Computed values

YScF6 (space group P-3m1, No. 164) was studied in DFT (PBE), where its theoretical density equals 3.756 g/cc, its mean distance to the closest neighbouring atom equals 2.173 Å, its cell parameter a equals 3.873 Å, its c equals 8.433 Å and its ⟨d_NN⟩ (Y site, 8-fold coordination) equals 2.272 Å. When AlCu (η, C2/m) is measured, the density is 5.31 g/cm³. AlCu (space group R-3m, No. 166) was studied in DFT (PBE), where its theoretical density equals 5.441 g/cc, its mean distance to the closest neighbouring atom equals 2.614 Å, its cell parameter a equals 2.781 Å, its c equals 12.38 Å and its ⟨d_NN⟩ (Al site, 12-fold coordination) equals 2.697 Å. Au2PbGeSe4 (space group I-4, No. 82) was studied in DFT (PBE), where its theoretical density equals 7.070 g/cc, its mean distance to the closest neighbouring atom equals 2.564 Å, its cell parameter a equals 6.042 Å, its c equals 12.73 Å and its ⟨d_NN⟩ (Au site, 4-fold coordination) equals 2.645 Å. Measurements on S (Fddd) find a density of 2.04 g/cm³. S (space group P3_121, No. 152) was studied in DFT-LDA, where its theoretical density equals 2.507 g/cc, its mean distance to the closest neighbouring atom equals 2.081 Å, its cell parameter a equals 4.080 Å, its c equals 4.421 Å and its ⟨d_NN⟩ (S site, 2-fold coordination) equals 2.081 Å. Within rVV10, NbMoTe4 (space group P-6m2, No. 187) is found to have a theoretical density of 7.125 g/cc, a mean distance to the closest neighbouring atom of 2.804 Å, a cell parameter a of 3.691 Å, a c of 13.81 Å and a ⟨d_NN⟩ (Te site, 3-fold coordination) of 2.804 Å. Within DFT (PBE), SmY2O4Cl (space group P4/mmm) is found to have a theoretical density of 5.032 g/cc, a mean distance to the closest neighbouring atom of 2.373 Å, a cell parameter a of 3.939 Å, a c of 9.094 Å and a ⟨d_NN⟩ (Sm site, 8-fold coordination) of 2.444 Å. WCrO6 (space group P4/mmm, No. 123) was studied in DFT (PBE), where its theoretical density equals 5.278 g/cc, its mean distance to the closest neighbouring atom equals 1.848 Å, its cell parameter a equals 3.750 Å, its c equals 7.423 Å and its ⟨d_NN⟩ (Cr site, 6-fold coordination) equals 1.851 Å. ZrSi5C6 (space group P3m1, No. 156) was studied in DFT (PBE), where its theoretical density equals 3.683 g/cc, its mean distance to the closest neighbouring atom equals 1.923 Å, its cell parameter a equals 3.159 Å, its c equals 15.85 Å and its ⟨d_NN⟩ (Zr site, 4-fold coordination) equals 2.133 Å. As measured, CsAgO (KAgO type, I-4) has a density of 5.26 g/cm³ (X-ray density). CsAgO (space group Cmcm, No. 63) was studied in DFT (PBEsol), where its theoretical density equals 4.874 g/cc, its mean distance to the closest neighbouring atom equals 2.339 Å, its cell parameter a equals 5.711 Å, its unit-cell parameter b equals 11.11 Å, its c equals 5.514 Å and its ⟨d_NN⟩ (Ag site, 2-fold coordination) equals 2.035 Å. ScY2Al3N6 (space group P3m1, No. 156) was studied in DFT (PBEsol), where its theoretical density equals 4.012 g/cc, its mean distance to the closest neighbouring atom equals 1.996 Å, its cell parameter a equals 3.324 Å, its c equals 16.77 Å and its ⟨d_NN⟩ (Y site, 4-fold coordination) equals 2.184 Å. In experiments on SrZrO3 (Pnma), the density is 5.48 g/cm³. SrZrO3 (space group Cm) was studied in DFT (PBE), where its theoretical density equals 4.880 g/cc, its mean distance to the closest neighbouring atom equals 2.124 Å, its cell parameter a equals 14.19 Å, its unit-cell parameter b equals 3.567 Å, its c equals 9.347 Å and its conventional-cell β equals 101.8 degrees. Al4PAs3 (space group P-43m) (-2% uniaxial strain along [001]) was studied in DFT (PBEsol), where its theoretical density equals 3.411 g/cc, its mean distance to the closest neighbouring atom equals 2.410 Å, its shortest Al–X distance (X in the first shell) equals 2.389 Å, its longest Al bond length in the first coordination shell equals 2.447 Å and its average strain perpendicular to the loading direction equals 0.692 %. Al3GaO6 (space group R3) was studied in DFT (PBE), where its theoretical density equals 4.515 g/cc, its mean distance to the closest neighbouring atom equals 1.887 Å, its cell parameter a equals 4.871 Å, its c equals 13.24 Å and its ⟨d_NN⟩ (Al site, 6-fold coordination) equals 1.937 Å. Within DFT (PBE), BaMgTa2N4 (space group I-4m2, No. 119) is found to have a theoretical density of 8.905 g/cc, a mean distance to the closest neighbouring atom of 2.151 Å, a cell parameter a of 4.726 Å, a c of 9.676 Å and a ⟨d_NN⟩ (Ba site, 6-fold coordination) of 2.507 Å. Ca2TiNbO6 (space group Pmm2) was studied in DFT (PBEsol), where its theoretical density equals 4.335 g/cc, its mean distance to the closest neighbouring atom equals 2.039 Å, its cell parameter a equals 3.930 Å, its unit-cell parameter b equals 7.854 Å, its c equals 3.933 Å and its ⟨d_NN⟩ (Ti site, 5-fold coordination) equals 1.946 Å. Experimentally, MgCr2O4 (Fd-3m) has a density of 4.4 g/cm³ (spinel) and a = 8.334 Å (spinel). Within DFT (PBEsol), MgCr2O4 (space group Fd-3m, No. 227) (remark: not the ground state) is found to have a theoretical density of 4.420 g/cc, a mean distance to the closest neighbouring atom of 1.979 Å, a cell parameter a of 8.330 Å and a ⟨d_NN⟩ (Cr site, 6-fold coordination) of 1.988 Å. Ni2Sb2S3Se3 (space group R3, No. 146) was studied in r2SCAN+rVV10, where its theoretical density equals 5.345 g/cc, its mean distance to the closest neighbouring atom equals 2.434 Å, its cell parameter a equals 6.201 Å, its c equals 19.43 Å and its ⟨d_NN⟩ (Sb site, 4-fold coordination) equals 2.710 Å. Within DFT (PBEsol), Sr8Sb4OH2 (space group I4/mmm, No. 139) is found to have a theoretical density of 4.756 g/cc, a mean distance to the closest neighbouring atom of 2.742 Å, a cell parameter a of 4.878 Å, a c of 35.39 Å and an average distance from the Sr site to its first coordination shell of 2.558 Å. L12 AuCu3 (+0.8% (001) biaxial strain) was studied in r2SCAN meta-GGA, where its theoretical density equals 12.27 g/cc, its mean distance to the closest neighbouring atom equals 2.638 Å, its shortest Au–X distance (X in the first shell) equals 2.638 Å, its longest Au bond length in the first coordination shell equals 2.664 Å and its out-of-plane strain ε_⊥ for the (001) orientation equals -1.151 %. Within DFT (PBEsol), Cu3Bi (space group Fm-3m, No. 225) is found to have a theoretical density of 10.62 g/cc, a mean distance to the closest neighbouring atom of 2.728 Å, a cell parameter a of 6.299 Å and a ⟨d_NN⟩ (Cu site, 8-fold coordination) of 2.728 Å. Within DFT (PBE), RbSrBr2I (space group P4/mmm, No. 123) is found to have a theoretical density of 3.281 g/cc, a mean distance to the closest neighbouring atom of 3.288 Å, a cell parameter a of 5.971 Å, a c of 6.527 Å and a ⟨d_NN⟩ (Sr site, 6-fold coordination) of 3.078 Å. Within r2SCAN meta-GGA, ordered Sn0.25Si0.75O2 (space group P3, No. 143) is found to have a theoretical density of 2.620 g/cc, a mean distance to the closest neighbouring atom of 1.635 Å, a cell parameter a of 5.187 Å, a c of 9.003 Å and a ⟨d_NN⟩ (Sn site, 4-fold coordination) of 1.925 Å. Within DFT (PBEsol), MgScTe2I (space group I-4m2) is found to have a theoretical density of 4.448 g/cc, a mean distance to the closest neighbouring atom of 2.822 Å, a cell parameter a of 4.332 Å, a c of 17.96 Å and a ⟨d_NN⟩ (Te site, 3-fold coordination) of 2.765 Å. GdPt5 (space group P6/mmm, No. 191) was studied in DFT (PBEsol), where its theoretical density equals 17.61 g/cc, its mean distance to the closest neighbouring atom equals 2.726 Å, its cell parameter a equals 5.297 Å, its c equals 4.394 Å and its ⟨d_NN⟩ (Gd site, 18-fold coordination) equals 3.314 Å. Experiment gives unstrained SrTiO3 (Pm-3m) a density of 5.123 g/cm³ (298 K). tausonite (SrTiO3) (+3% strain applied along the [001] axis) was studied in DFT (PBE), where its theoretical density equals 4.893 g/cc, its mean distance to the closest neighbouring atom equals 2.135 Å, its shortest Ti–X distance (X in the first shell) equals 1.958 Å, its longest Ti bond length in the first coordination shell equals 2.030 Å and its average strain perpendicular to the loading direction equals -0.675 %. BaLi2Se2 (space group I4/mmm, No. 139) was studied in DFT (PBEsol), where its theoretical density equals 4.616 g/cc, its mean distance to the closest neighbouring atom equals 2.719 Å, its cell parameter a equals 4.082 Å, its c equals 13.35 Å and its ⟨d_NN⟩ (Li site, 4-fold coordination) equals 2.547 Å. Measurements on SrNbO3 (Pm-3m) find a = 4.023 Å (cubic perovskite). Within DFT (PBEsol), cubic SrNbO3 is found to have a theoretical density of 5.848 g/cc, a mean distance to the closest neighbouring atom of 2.176 Å, a cell parameter a of 4.019 Å and a ⟨d_NN⟩ (Sr site, 12-fold coordination) of 2.842 Å. Within DFT (PBE), MoNb2N3 (space group P-3m1, No. 164) is found to have a theoretical density of 8.462 g/cc, a mean distance to the closest neighbouring atom of 2.190 Å, a cell parameter a of 3.126 Å, a c of 15.02 Å and a ⟨d_NN⟩ (Mo site, 6-fold coordination) of 2.189 Å. When AlPO4 (I-4) is measured, a = 4.85, c = 6.6 Å (diffraction). When AlPO4 (phase not stated) is measured, the density is 2.56 g/cm³ (specific gravity). AlPO4 (space group I-4, No. 82) was studied in r2SCAN meta-GGA, where its theoretical density equals 2.196 g/cc, its mean distance to the closest neighbouring atom equals 1.562 Å, its cell parameter a equals 4.997 Å, its c equals 7.385 Å and its ⟨d_NN⟩ (Al site, 4-fold coordination) equals 1.738 Å. Within DFT (PBE), ScNi6AsP3 (space group P-6m2, No. 187) is found to have a theoretical density of 6.783 g/cc, a mean distance to the closest neighbouring atom of 2.325 Å, a cell parameter a of 6.706 Å, a c of 3.551 Å and an average distance from the Ni site to its first coordination shell of 2.491 Å. In experiments on Lu2O3 (Ia-3), the density is 9.4 g/cm³ (powder). Within DFT (PBE), A-type Lu2O3 is found to have a theoretical density of 10.42 g/cc, a mean distance to the closest neighbouring atom of 2.217 Å, a cell parameter a of 3.564 Å, a c of 5.763 Å and a ⟨d_NN⟩ (Lu site, 7-fold coordination) of 2.321 Å. InGaAl2Se6 (space group R3, No. 146) was studied in DFT (PBE), where its theoretical density equals 5.198 g/cc, its mean distance to the closest neighbouring atom equals 2.559 Å, its cell parameter a equals 6.625 Å, its c equals 17.96 Å and its average distance from the Se site to its first coordination shell equals 2.628 Å.